Computed values

With HSE06@PBE, we obtain for ordered Ga0.5Al0.5N (space group P3m1) a theoretical Eg^dir of 3.986 eV.
With GGA-PBEsol, we obtain for ordered Hf0.5Ti0.5O2 (space group P2_1/c) a volume per atom of 11.3 A^3/atom.
Calculations on ordered In0.75Ga0.25Sb (space group P-43m) with PET-OMAD-S (machine-learned potential) (remark: without LO-TO splitting) yield a highest-frequency Γ mode without LO–TO splitting of 191 cm⁻¹.
Calculations on CoZrN2 (space group R-3m) with GGA-PBEsol (remark: not the ground state) yield a magnetization M of 0.23 μ_B/atom.
With PBE+D3(BJ), we obtain for PtTe (space group R-3m) (+3% uniaxial strain along [1-100]) a D(E) averaged from about 0.2 eV below to about 0.2 eV above EF of 0.483 states/eV per atom, a mean Fermi velocity ⟨vF⟩ of 8.118 10⁵ m/s, a strain energy Es of 5.088 meV per atom and a uniaxial tensile stress (negative in compression) of 2.475 GPa.
With r2SCAN meta-GGA, we obtain for TiZr2HfSi4 (space group Pm) (-3% (001) biaxial strain, out-of-plane dimension fixed) (remark: doubtful: the average over energy may be far from the value at the Fermi level itself, and can even change the other way) a D(E) averaged from about 0.4 eV below to about 0.4 eV above EF of 0.287 states/eV per atom.
With MACE-MPA-0 (machine-learned potential), we obtain for Co8Nb2TaTi (space group R3m) ((0001) biaxial strain, ε = -3%) a volume per atom of 12.3 A^3/atom.
With PBE+U, we obtain for Lu2GdSmS6 (space group P2_1/m) a volume per atom of 23.0 A^3/atom.
With HSE06@PBE, we obtain for a two-dimensional (2D) nanosheet of ordered TlCl0.5I0.5 (isotropic in-plane strain of +1.5%) (remark: doubtful) an IP of 5.65 eV.
With GGA-PBE, we obtain for ordered Ge0.875Si0.125 (space group P3m1) ((0001) biaxial strain, ε = +0.5%) a strain energy Es of 0.629 meV per atom and a ⟨σ∥⟩ (tension positive) of 0.800 GPa.
Calculations on a sheet of Fe2SbPSe6 (+6% biaxial strain in its plane) with DFT-LDA yield a D(E) averaged from about 0.2 eV below to about 0.2 eV above EF of 0.858 states/eV per atom, an electron spin polarization in an energy window around EF of -69.74 % and a largest local spin magnetic moment μ_spin of 0.779 Bohr magnetons.
With GGA-PBEsol, we obtain for BiMn2SrO6 (space group I4mm) (spin-unpolarized) a D(E) averaged from about 0.2 eV below to about 0.2 eV above EF of 1.166 states/eV per atom and an energy difference ΔE with respect to the ferromagnetically initialised state of 1015 meV per Mn atom.
Experimentally, ZnS (F-43m) has a formation enthalpy of -205.98 kJ/mol (298 K, more stable of two crystalline forms). With GGA-PBE, we obtain for zinc-blende ZnS (space group F-43m) an E_f of -0.80 eV atom⁻¹.
With GGA-PBEsol, we obtain for MgCdZn2O4 (space group P3m1) a lattice constant a of 3.316 Å, a lattice parameter c of 10.82 Å, a ρ_calc of 5.343 g/cc, an average nearest-neighbor distance of 1.991 Å, a minimum distance from O to its nearest neighbors of 1.950 Å and a maximum distance from O to its first-shell neighbors of 2.215 Å.
Calculations on MnLi2Si2O6 (space group C2/c) with PBE+U yield a largest local spin magnetic moment μ_spin of 4.610 Bohr magnetons.
With SevenNet-l3i5 (machine-learned potential), we obtain for ordered Ge0.125Si0.875C (space group R3m) (remark: without LO-TO splitting) a highest-frequency Γ mode without LO–TO splitting of 881 cm⁻¹.
With GGA-PBEsol, we obtain for Ag4ScKO4 (space group I-4m2) (under 10 GPa) (remark: doubtful) a reciprocal of the direction-averaged inverse hole effective mass of 1.539 m_0.
With GGA-PBE, we obtain for a two-dimensional (2D) nanosheet of CoCl2 (uniaxially strained in-plane by +1%, normal to a shortest lattice vector) (remark: without LO-TO splitting) a highest-frequency Γ mode without LO–TO splitting of 243 cm⁻¹.
Calculations on Zr2As3Se (space group P4mm) with GGA-PBE yield a volume per atom of 19.7 A^3/atom.
When ZnCl2 (P21/c) is measured, the volume is 25.33 Å³/atom (diffraction). With PET-MAD-S 1.6+D3(BJ) (machine-learned potential), we obtain for ZnCl2 (space group R-3m) a volume per atom of 21.1 A^3/atom.
Calculations on Ge2SiN4 (space group Cc) with GGA-PBEsol yield a Hill shear modulus of 113.2 GPa, a Hill-averaged Young's modulus of 289.1 GPa, a νH of 0.277, a theoretical Vickers hardness (Hv, empirical model) of 17.09 GPa and a polycrystalline P-wave velocity of 8.504 km/s.
With HSE06 hybrid DFT, we obtain for SnHfO4 (space group Cmmm) a theoretical Eg^dir of 4.090 eV.
Calculations on TiS2 (space group P-3m1) ((0001) biaxial strain, ε = +1.5%) with LDA (VWN) (remark: doubtful) yield a D(E) averaged from about 0.2 eV below to about 0.2 eV above EF of 0.186 states/eV per atom.
Calculations on a sheet of Al4TeSe2S (+4% uniaxial strain in its plane, at right angles to a shortest lattice vector) with GGA-PBEsol yield a reciprocal of the direction-averaged inverse hole effective mass of 0.231 m_0, a strain energy Es of 9.501 meV per atom and a σ2D (uniaxial, tensile positive) of 2.504 N/m.